Simulation summary

Compound, Space group, Case, Method, Remark, Result, lab value
TaVO₅, Cmcm, -, DFT (PBEsol), -, calculated minimum direct band gap 1.009 eV, -
Cd₇S₅Se₂, R3m, under biaxial strain of -1.5% in the (0001) plane, Stillinger-Weber (force field), -, E_strain 4.877 meV/atom; mean in-plane stress σ∥ (positive = tensile) -2.061 GPa, -
hexagonal diamond Si, P6₃/mmc, "+2.4% strain along [0001], no Poisson relaxation", rSCAN, -, calculated VBM–CBM gap 0.74 eV, "unstrained Si (4-layer polytype, P63/mmc): band gap = 1.2 eV (optical transmission)"
WMoTe4, -, sheet, HSE06@PBE, -, calculated VBM–CBM gap 1.67 eV, -
ordered Hf₀.₅Zr₀.₅GeO₄, I4̄, -, DFT (PBEsol), -, atomic volume 10.3 Å^3/atom, -
CuO, P4/nmm, -, vdW-DF2, -, atomic volume 13.8 Å^3/atom, CuO (C2/c): volume = 10.13 Å³/atom (diffraction)
VReSe₂S₂, -, "isolated sheet, ΔL/L0 = +1% along the in-plane direction orthogonal to a shortest lattice vector, other dimensions clamped", PW91, doubtful, electron affinity (EA) 4.32 eV, -
Tl₂SiF₆, Fm3̄m, under biaxial strain of -1% in the (111) plane, DFT (PBEsol), -, lattice parameter a 8.391 angstrom; ρ 6.195 g/cm³; average nearest-neighbor distance 1.986 angstrom; minimum first-shell coordination distance d_min of F 1.705 angstrom; first-shell F bond distance (max.) 1.705 angstrom; out-of-plane strain normal to (111) 1.312 %, "unstrained Tl2SiF6 (Fm-3m): density = 5.72 g/cm³; unstrained Tl2SiF6 (J1_1 (K2PtCl6 type), Fm-3m): a = 8.6 Å (diffraction)"
Zn2STe, P3m1, -2.25% uniaxial strain along [1-100], Stillinger-Weber (force field), -, E_strain 4.812 meV/atom; axial stress under uniaxial loading (tensile positive) -2.828 GPa, -
TiVCo₂Si₂, Pmn2₁, "(001) in-plane biaxial strain of +1.5%, no out-of-plane cell relaxation", r2SCAN meta-GGA, -, density of states within about 0.4 eV of the Fermi energy 0.722 states/eV per atom; E_strain 7.985 meV/atom; mean in-plane stress σ∥ (positive = tensile) 6.669 GPa, -
GaAl4As4Bi, R3m, -, DFT (PBEsol), without LO-TO splitting, highest-frequency Γ mode without LO–TO splitting 359 cm⁻¹, -
wurtzite GaN, -, "+1.5% strain along [112̄0], no Poisson relaxation", PET-OMat-S (machine-learned potential), -, E_strain 2.839 meV/atom; axial stress under uniaxial loading (tensile positive) 5.003 GPa, -
Cd₆S₅Se, P3m1, -, DFT (PBEsol), -, atomic volume 25.4 Å^3/atom, -
BaTe2, I4/mcm, "+2% biaxial strain in the (001) plane, other dimensions held", DFT (PBEsol), -, calculated VBM–CBM gap 0.35 eV, -
Ga4GeO8, C2/m, on the lattice of In4GeO8, DFT (PBE), -, calculated VBM–CBM gap 0.38 eV, -
Al₂O₃, R3̄, -, DFT (PBE), -, calculated VBM–CBM gap 5.88 eV, Al2O3 (phase not stated): band gap = 8.8 eV (approximate)
Ag₂CuSn, Pmn2₁, -, SevenNet-0 (machine-learned potential), -, modulus of rigidity (Hill average) 11.98 GPa; polycrystalline Young's modulus (Hill) 34.35 GPa, -
ZrCuHg2, F-43m, +3% biaxial strain in the (001) plane, r2SCAN meta-GGA, -, atomic volume 19.0 Å^3/atom, unstrained ZrCuHg2 (F-43m): volume = 21.07 Å³/atom (diffraction)
GeCrTe₃, -, "isolated sheet, isotropic in-plane strain of +1%", DFT (PBE), -, electron affinity (EA) 4.60 eV, -
ordered Ga₀.₅Al₀.₅P, R3m, -, PET-MAD-S 1.6 (machine-learned potential), -, elastic constant C44 42.41 GPa, -
In2GaAsSb2, Imm2, -, DFT (PBEsol), -, lowest zone-center optical phonon frequency (negative if imaginary) 37.95 cm⁻¹, -
HfSi3C2Ge2, P3m1, at 4 GPa, MACE-MPA-0 (machine-learned potential), -, atomic volume 14.6 Å^3/atom, -
W₂RuAl₅, P4/mmm, +1.12% [100]/[001] shear strain, MACE-MPA-0 (machine-learned potential), -, τ_shear 0.887 GPa, -
CsSnClI₂, Pmmm, under biaxial strain of -0.5% in the (001) plane, SevenNet-0 (machine-learned potential), -, atomic volume 44.0 Å^3/atom, -